First-principles data

DFT (PBEsol) gives TiWRhAl3 (Amm2) a polycrystalline longitudinal sound velocity of 5.809 km s⁻¹, a polycrystalline shear wave velocity of 3.032 km s⁻¹ and a θD from the mean sound velocity of 412.4 K.

hybrid DFT (HSE06) predicts that NiCu2Sn4 (C2/m) (remark: without LO-TO splitting) has a highest phonon wavenumber at q = 0 (without LO–TO splitting) of 233 cm-1.

optB86b-vdW gives Co6MnSi4V (C2/m, no. 12) a net magnetic moment μ of 0.76 μB per atom.

HISS predicts that MgPb4S5 (R-3m, no. 166) has an atomic volume of 24.5 Å³ per atom.

DFT (r2SCAN) gives triiron silicide (I4/mmm, no. 139) a density of states within about 0.4 eV of the Fermi energy of 0.744 states/eV per atom, a degree of spin polarisation around EF of -42.76 % and a largest atomic spin magnetic moment of 2.656 μB. Measurements on Fe3Si (Fm-3m) find an ordered moment of 1.2 μB (for Fe).

AM05 gives NbSi6TaW (P2, no. 3) an E_form of -0.59 eV/atom.

r2SCANh predicts that CdMgO6Pt2 (R3, no. 146) has a calculated Eg of 2.05 eV.

optB88-vdW gives CuLuSe3Sr (Cmcm, no. 63) (remark: doubtful: it includes the strain energy of another functional's geometry) an E_form of -1.59 eV/atom.

vdW-DF2 gives CsKMg2Sb2 (P4mm, no. 99) a mh* (harmonic average over directions) of 0.530 m_e.

PET-OMat-S (machine-learned potential) predicts that YTiN2 (R-3m) has a B0 of 197 GPa.

MACE-MPA-0 (machine-learned potential) gives Ag5Au (Pmmm, no. 47) (remark: without LO-TO splitting) a highest phonon wavenumber at q = 0 (without LO–TO splitting) of 143 cm-1.

DFT (PBEsol) gives Al2MgO6Sn (R3, no. 146) ((0001)-plane biaxial strain: +1.5%, cell clamped out of plane) a lowest ω_opt(Γ) (< 0 if imaginary) of 208.4 cm-1, an ε∞ (isotropic average) of 3.777, a zero-frequency electronic refractive index (directional average) of 1.944 and a ne − no of -0.051.